Calculated properties

Task: estimate the PBEsol result for Nb2S5 in I4/mmm (at 7.5 GPa).
Answer: density of states within about 0.2 eV of the Fermi energy 0.377 states/eV per atom

Task: estimate the r2SCAN+rVV10 result for a sheet of NbTe2.
Answer: density of states within about 0.2 eV of the Fermi energy 0.981 states/eV per atom

Q: What does vdW-DF-cx give for PdNiGe2 in P2_1/m (+3% biaxial strain in the (010) plane, other dimensions held)?
A: The density of states within about 0.2 eV of the Fermi energy is 0.377 states/eV per atom.

Task: estimate the PBEsol result for MnBi in P63/mmc.
Answer: density of states within about 0.2 eV of the Fermi energy 0.493 states/eV per atom, Fermi velocity averaged over the Fermi surface 5.479 10⁵ m/s, degree of spin polarisation around E_F 5.56 % and highest spin moment of any atom 3.267 μ_B
As measured, it has an ordered moment of 3.5 μB (single crystal, for Mn, 300 K, single-crystal neutron diffraction).

Q: What does PBEsol give for double perovskite Ba2CaOsO6?
A: The density of states within about 0.2 eV of the Fermi energy is 0.508 states/eV per atom, the degree of spin polarisation around E_F is 64.90 % and the highest spin moment of any atom is 1.101 μ_B.

Task: estimate the revPBE result for beta-LiAl in Fd-3m (+0.75% biaxial strain in the (001) plane).
Answer: density of states within about 0.2 eV of the Fermi energy 0.184 states/eV per atom, Fermi velocity averaged over the Fermi surface 5.570 10⁵ m/s, E(ε) − E(0) 0.371 meV per atom and direction-averaged in-plane stress σ_ip (positive for tension) 0.515 GPa

Q: What does PBE give for CuCrAsI in R3m (+3% biaxial strain in the (0001) plane, other dimensions held)?
A: The density of states within about 0.2 eV of the Fermi energy is 0.297 states/eV per atom, the Fermi velocity averaged over the Fermi surface is 2.326 10⁵ m/s, the degree of spin polarisation around E_F is 99.59 %, the highest spin moment of any atom is 3.222 μ_B, the E(ε) − E(0) is 11.60 meV per atom and the direction-averaged in-plane stress σ_ip (positive for tension) is 2.572 GPa.

Task: estimate the r2SCAN result for BaNb3O6 in R3m (+1% uniaxial strain along [0001]).
Answer: density of states within about 0.2 eV of the Fermi energy 0.326 states/eV per atom

Task: estimate the rSCAN result for Ni2SeS in P-6m2 (+5.4% shear strain between [1-100] and [0001]) (remark: doubtful: the average over energy may be far from the value at the Fermi level itself, and can even change the other way).
Answer: density of states within about 0.2 eV of the Fermi energy 0.633 states/eV per atom

Task: estimate the PBEsol result for TiHfCN in P4/mmm.
Answer: density of states within about 0.2 eV of the Fermi energy 0.290 states/eV per atom and Fermi velocity averaged over the Fermi surface 6.756 10⁵ m/s

Q: What does rev-vdW-DF2 give for NbWSTe3 in P3m1?
A: The density of states within about 0.2 eV of the Fermi energy is 0.749 states/eV per atom.

Task: estimate the WC result for a sheet of cobaltous bromide (CoBr2) (+2.4% uniaxial strain along a shortest lattice vector).
Answer: density of states within about 0.2 eV of the Fermi energy 1.569 states/eV per atom, degree of spin polarisation around E_F -84.48 % and highest spin moment of any atom 2.392 μ_B

Task: estimate the r2SCAN result for Li2PdAu in Fm-3m.
Answer: density of states within about 0.2 eV of the Fermi energy 0.224 states/eV per atom and Fermi velocity averaged over the Fermi surface 10.61 10⁵ m/s

Task: estimate the PBE result for Mn6RuPtN2 in P4/mmm (-0.75% biaxial strain in the (001) plane) (remark: doubtful).
Answer: density of states within about 0.2 eV of the Fermi energy 0.764 states/eV per atom, degree of spin polarisation around E_F 29.94 % and highest spin moment of any atom 3.121 μ_B

Task: estimate the PBE result for AuSn2 in Fm-3m (on the lattice of AuIn2).
Answer: density of states within about 0.2 eV of the Fermi energy 0.529 states/eV per atom, Fermi velocity averaged over the Fermi surface 9.781 10⁵ m/s, elastic modulus C11 116.3 GPa, elastic modulus C12 75.40 GPa and elastic modulus C44 -1.66 GPa

Task: estimate the PBE+D3(BJ) result for VWS2Se2 in P-6m2 (at 2 GPa).
Answer: density of states within about 0.2 eV of the Fermi energy 0.261 states/eV per atom, degree of spin polarisation around E_F -7.98 % and highest spin moment of any atom 0.755 μ_B

Task: estimate the PBE+D3(BJ) result for SnGeS2Te2 in Pm (at 4.5 GPa).
Answer: density of states within about 0.2 eV of the Fermi energy 0.426 states/eV per atom

Q: What does PBEsol give for NiAgCu2 in P2 (+4.5% biaxial strain in the (001) plane)?
A: The density of states within about 0.2 eV of the Fermi energy is 0.546 states/eV per atom, the E(ε) − E(0) is 39.95 meV per atom and the direction-averaged in-plane stress σ_ip (positive for tension) is 10.13 GPa.

Task: estimate the PBE result for metallic silver (Ag) in Fm-3m.
Answer: density of states within about 0.2 eV of the Fermi energy 0.262 states/eV per atom and Fermi velocity averaged over the Fermi surface 14.22 10⁵ m/s

Task: estimate the PBE result for YFeCu in Imma (+1% biaxial strain in the (001) plane).
Answer: density of states within about 0.2 eV of the Fermi energy 1.222 states/eV per atom, degree of spin polarisation around E_F -52.00 %, highest spin moment of any atom 1.838 μ_B, E(ε) − E(0) 1.326 meV per atom and direction-averaged in-plane stress σ_ip (positive for tension) 1.075 GPa

Q: What does LDA+SOC give for B2 PtAl in Pm-3m?
A: The density of states within about 0.2 eV of the Fermi energy is 0.341 states/eV per atom and the Fermi velocity averaged over the Fermi surface is 9.255 10⁵ m/s.

Q: What does PBEsol give for Au5Ga in R32 (-1% biaxial strain in the (11-20) plane)?
A: The density of states within about 0.2 eV of the Fermi energy is 0.334 states/eV per atom and the direction-averaged in-plane stress σ_ip (positive for tension) is -0.589 GPa.

Q: What does SCAN give for Rh3Pb2S2 in R-3m?
A: The density of states within about 0.2 eV of the Fermi energy is 0.482 states/eV per atom.

Task: estimate the LDA result for Ti2CN in R-3m.
Answer: density of states within about 0.2 eV of the Fermi energy 0.327 states/eV per atom and Fermi velocity averaged over the Fermi surface 6.070 10⁵ m/s

Q: What does AM05 give for GaAlNP in Pmm2 (remark: doubtful)?
A: The density of states within about 0.2 eV of the Fermi energy is 0.041 states/eV per atom.

Q: What does PBEsol give for Sc6FeSb2 in P-62m (-3% biaxial strain in the (0001) plane)?
A: The density of states within about 0.2 eV of the Fermi energy is 0.906 states/eV per atom, the E(ε) − E(0) is 18.72 meV per atom and the direction-averaged in-plane stress σ_ip (positive for tension) is -4.792 GPa.

Q: What does PBEsol give for NbZr2O6 in I4/mmm (+1.2% biaxial strain in the (110) plane)?
A: The density of states within about 0.2 eV of the Fermi energy is 0.528 states/eV per atom, the E(ε) − E(0) is 5.290 meV per atom and the direction-averaged in-plane stress σ_ip (positive for tension) is 6.736 GPa.

Q: What does r2SCAN+SOC give for Zr2Te3 in R-3?
A: The density of states within about 0.2 eV of the Fermi energy is 0.422 states/eV per atom.

Task: estimate the LDA result for FeCo2Ni in C2/m (+1.5% uniaxial strain along [010]).
Answer: density of states within about 0.2 eV of the Fermi energy 1.117 states/eV per atom, Fermi velocity averaged over the Fermi surface 2.544 10⁵ m/s, degree of spin polarisation around E_F -69.31 % and highest spin moment of any atom 2.614 μ_B

Task: estimate the r2SCAN result for HfTi3N4 in Cmmm (+3% biaxial strain in the (100) plane, other dimensions held).
Answer: density of states within about 0.2 eV of the Fermi energy 0.439 states/eV per atom, E(ε) − E(0) 35.61 meV per atom and direction-averaged in-plane stress σ_ip (positive for tension) 18.00 GPa

Q: What does optB88-vdW give for Pb3CGe2 in I-4m2?
A: The density of states within about 0.2 eV of the Fermi energy is 0.344 states/eV per atom.

Task: estimate the PBEsol result for Mn6IrNi in P4/mmm (remark: doubtful).
Answer: density of states within about 0.2 eV of the Fermi energy 1.340 states/eV per atom and highest spin moment of any atom 0.346 μ_B